* Cs7Fe4F15 in P21/c: DFT-HSE06 calculated gap between the highest occupied and lowest unoccupied levels 3.228 eV, max. atomic spin moment m_s 3.567 Bohr magnetons
* Rh in Fm-3m, Gd substituting for Rh, 1 in 27: DFT-r2SCAN substitutional energy -0.47 eV
* HfZr3CN3 in #99, (110) face, 6.9 Å thick: DFT-PBEsol E_surf 1.64 J/m²
* HgSnBi2 in #166: OFR2 (remark: doubtful: it includes the strain energy of another functional's geometry) formation enthalpy 0.09 eV atom⁻¹
* Rb2AgAuH6 in #139, (100) face, 11.7 Å thick: DFT-PBEsol ionization potential 4.31 eV
* ThIn2PbTe4 in #10, In-site Cd (site 1 of 2), substituted fraction x = 1/8: DFT-r2SCAN a-axis lattice constant 7.949 angstrom, cell length b 4.558 angstrom, c lattice constant 8.316 angstrom, ⟨d⟩ from the doped site to its 6 NNs 3.410 angstrom, volumetric strain based on volume per atom -1.333 %
* TeS2 in C2: DFT (LDA) incompressibility 33 GPa
* tin disulfide in #166, free-standing 2D crystal, 3 layers thick: rVV10 energy of cleavage 0.37 J/m²
* YCu3P2 in #2, neutral Cu self-interstitial, 24-atom simulation cell, with respect to the elemental phases: optPBE-vdW (remark: doubtful: it includes the strain energy of another functional's geometry) formation energy 2.72 eV
* TaPd2 in #71, Ta-site Cd, substituted fraction x = 1/9: DFT-r2SCAN substitutional energy 0.95 eV
* Ag6Cu in #139, neutral interstitial N, calculated in a cell of 35 atoms: v2-sregTM DOS near E_F (about ±0.4 eV) 0.283 states/eV per atom
* ScNi2B2C in I4/mmm: DFT-PBEsol average volume per atom 9.9 Å3/atom
* Nb4Sn3 in #139, (101) face, 3.5 Å thick: rev-vdW-DF2 work function 3.96 eV
* Co2Pt3Ni4 in #12: DFT-HSE06 average volume per atom 13.2 Å3/atom
* scheelite-type yttrium orthovanadate, vanadium-site Ti, substituted fraction x = 1/4: DFT-PBEsol calculated max. energy gap near E_F 2.634 eV, calculated gap between the highest occupied and lowest unoccupied levels 0.000 eV [experimental value: undoped YVO4 (I41/amd): optical gap = 4.0 eV (absorption edge, approximate)]
* iron monoboride in #63, (100) face, 4.2 Å thick: DFT-r2SCAN total magnetic moment per atom 1.04 Bohr magnetons per atom
* Si3CGe2 in #156, (11-20) face, 7.3 Å thick: DFT-r2SCAN mean nearest-neighbour (NN) spacing 2.125 angstrom, slab thickness between the outermost nuclei 6.683 angstrom, closest atom–atom distance 1.812 angstrom
* Ba2YPdO6 in #225, neutral Ba self-interstitial, 40-atom simulation cell, with respect to the elemental phases: r²SCAN+SOC formation energy 2.49 eV
* SnGeSeTe in #160, (11-20) face, 8.4 Å thick: HSEsol E_vac − E_CBM 3.99 eV
* ZrCd in #129, (110) face, 8.7 Å thick: DFT-HSE06 (remark: doubtful: it includes the strain energy of another functional's geometry) E_surf 1.39 J/m²
* TaMoCuAl8 in Cm, neutral Cu-on-Al antisite (next to 8 Al, 1 Mo and 3 Ta), 33-atom cell, from the pure elements: MACE-MPA-0 (machine-learned potential) formation energy 0.44 eV
* Sn2NiF6 in #147: SevenNet-0 (machine-learned potential) (remark: doubtful: it relaxed to a cell whose proportions differ from the given one's by over 8%; without LO-TO splitting) highest phonon wavenumber at q = 0 (without LO–TO splitting) 348 cm^-1
* Sc2Ni2Zn in Immm: DFT-PBEsol DOS near E_F (about ±0.2 eV) 0.638 states/eV per atom, VRH shear modulus G 45.09 GPa, modulus of elasticity (Hill average) 120.0 GPa, polycrystalline Poisson's ratio ν (Hill average) 0.330, isotropic aggregate V_P 5.487 km s⁻¹, isotropic aggregate V_S 2.762 km s⁻¹
* HZO in #109, neutral missing Zr atom, calculated in a cell of 48 atoms: DSH calculated gap between the highest occupied and lowest unoccupied levels 3.821 eV, total magnetic moment per cell 4 Bohr magnetons, max. atomic spin moment m_s 0.878 Bohr magnetons
* PdCuIn4 in I422: DFT-PBEsol (remark: doubtful) DOS near E_F (about ±0.2 eV) 0.385 states/eV per atom
* RbSbF3Br in #2, (010) face, 13.6 Å thick: SOGGA ionization potential 5.86 eV
* Zn4AlIn3N4O4 in #1: DFT-r2SCAN harmonic mean of the directional hole effective masses 0.506 m_e, median optical transition energy 6.503 eV, excess enthalpy over a mechanical mixture of Pca21 ZnAlNO and Pca21 ZnInNO 14.90 meV per atom
* TiPdGe in #157, Ti-site Ta, substituted fraction x = 1/9: DFT-r2SCAN DOS near E_F (about ±0.4 eV) 0.545 states/eV per atom
* strontium orthovanadate in #166: r²SCAN+D3(BJ)-ATM calculated max. energy gap near E_F 4.115 eV, calculated gap between the highest occupied and lowest unoccupied levels 4.115 eV [experimental value: band gap = 3.75 eV (powder, UV-vis diffuse reflectance)]
* Sc6IrO12 in #148, neutral Ir self-interstitial, calculated in a cell of 38 atoms: DFT-HSE06 calculated max. energy gap near E_F 1.515 eV, calculated gap between the highest occupied and lowest unoccupied levels 1.203 eV, total magnetic moment per cell 1 Bohr magnetons, max. atomic spin moment m_s 0.744 Bohr magnetons
* Pb2CdSeTe2 in #12, (110) face, 8.3 Å thick: vdW-DF3-opt2 E_vac − E_CBM 3.80 eV
* silver chloride in #136, (100) face, 7.1 Å thick: PBEsol+D3(BJ) ionization potential 5.98 eV [experimental value: AgCl (Fm-3m): ionisation energy = 7.55 eV (UPS)]